Simulation summary

MgZrRhIn [F-43m, cubic] by vdW-DF-C09 (remark: doubtful: it includes the strain energy of another functional's geometry) -> E$_f$ -0.47 eV/atom
TaWMoSe$_6$ [Cm, monoclinic], freestanding sheet, number of layers: 1 by rVV10 -> E$_f$ -0.49 eV/atom
Ta4Se3S3 [Pm] by LAK (remark: doubtful: it includes the strain energy of another functional's geometry) -> E$_f$ -0.91 eV/atom
Au2AgCuIn [R3m] by optPBE-vdW (remark: doubtful: it includes the strain energy of another functional's geometry) -> E$_f$ 0.09 eV/atom
ordered Sc$_2$S$_{0.5}$Te$_{2.5}$ [C2/m, monoclinic] by DFT-LDA (remark: doubtful: it includes the strain energy of another functional's geometry) -> E$_f$ -1.27 eV/atom
Rb$_2$NiCl$_5$ [I4mm, tetragonal] by DFT (r2SCAN) -> E$_f$ -1.53 eV/atom
Cs$_2$K$_2$CdP$_2$ [R-3m, rhombohedral] by hybrid DFT (HSE06) -> E$_f$ -0.37 eV/atom
Al5InGa2Te4Se4 [Pm] by PET-MAD-S 1.6+D3(BJ) (machine-learned potential) -> E$_f$ -0.56 eV/atom
Co$_7$NiCu$_4$ [P3m1, trigonal] by DFT (r2SCAN) -> E$_f$ 0.05 eV/atom
HfTaW$_2$Si$_2$ [Fmm2, orthorhombic] by rev-vdW-DF2 (remark: doubtful: it includes the strain energy of another functional's geometry) -> E$_f$ -0.35 eV/atom
AsS$_2$ [P2$_1$, monoclinic] by r²SCAN+D3(BJ) -> E$_f$ -0.20 eV/atom
Ti$_6$CrMn$_5$ [Cmmm, orthorhombic] by PET-OMat-S (machine-learned potential) -> E$_f$ -0.22 eV/atom
Ga$_2$Al$_3$AsSb$_4$ [Cm, monoclinic] by DFT (PBEsol) -> E$_f$ -0.15 eV/atom
TaMoSe$_3$Te [Cm, monoclinic], freestanding sheet, number of layers: 1 by MACE-MPA-0 (machine-learned potential) (remark: doubtful: it includes the strain energy of another functional's geometry) -> E$_f$ -0.65 eV/atom
Y$_2$FeC$_2$ [C2/m, monoclinic] by PET-OMat-S (machine-learned potential) -> E$_f$ -0.35 eV/atom
MgZn$_5$Sc$_3$As$_6$ [R3, rhombohedral] by hybrid DFT (HSE06) (remark: doubtful: it includes the strain energy of another functional's geometry) -> E$_f$ -0.64 eV/atom
Si$_5$C$_3$ [I-42m, tetragonal] by PET-OMAD-S+D3(BJ) (machine-learned potential) -> E$_f$ 0.02 eV/atom
CsKNa10As4 [C2/m] by DFT (r2SCAN) -> E$_f$ -0.50 eV/atom
NbMoWSe$_6$ [Cm, monoclinic] by TM (remark: doubtful: it includes the strain energy of another functional's geometry) -> E$_f$ -0.75 eV/atom
Y$_3$Ru$_2$Au [P4/mmm, tetragonal] by r²SCAN+D3(BJ)+SOC -> E$_f$ -0.59 eV/atom
Ca$_2$MgHf$_9$N$_3$ [P-3m1, trigonal] by DFT (r2SCAN) -> E$_f$ -0.48 eV/atom
ordered PbSe$_{0.5}$Te$_{0.5}$ [Pmn2$_1$, orthorhombic] by MS2 (remark: doubtful: it includes the strain energy of another functional's geometry) -> E$_f$ -0.43 eV/atom
MoTe$_2$ (molybdenum ditelluride) [P2$_1$/m, monoclinic] by HSE06+D3(BJ) -> E$_f$ -0.31 eV/atom; vs measured: formation enthalpy -84 kJ/mol (powder, 298.15 K, quoted from O'Hare and Hope)
Sn2ZnO3 [Pmn21] by DFT (PBEsol) -> E$_f$ -1.25 eV/atom
Na3Sn2F6Cl [R-3c] by TM (remark: doubtful: it includes the strain energy of another functional's geometry) -> E$_f$ -2.46 eV/atom
Sr2AgB2S6 [C2/m] by DFT (PBEsol) -> E$_f$ -0.99 eV/atom
TiHf$_2$NbC$_4$ [R3m, rhombohedral] by DFT (r2SCAN) -> E$_f$ -1.00 eV/atom
In$_5$P$_2$AsSb$_2$ [Imm2, orthorhombic] by PET-OMat-S (machine-learned potential) -> E$_f$ -0.16 eV/atom
Mg$_4$SnTe$_4$Se [Cm, monoclinic] by vdW-DF2 (remark: doubtful: it includes the strain energy of another functional's geometry) -> E$_f$ -0.88 eV/atom
MoNi$_2$Si$_3$ [Pmc2$_1$, orthorhombic] by BLYP -> E$_f$ -0.27 eV/atom
Y$_6$In$_2$C [Fm-3m, cubic] by MACE-MPA-0 (machine-learned potential) -> E$_f$ -0.46 eV/atom
Y$_6$Al$_2$O [Fm-3m, cubic] by hybrid DFT (HSE06) (remark: doubtful: it includes the strain energy of another functional's geometry) -> E$_f$ -0.85 eV/atom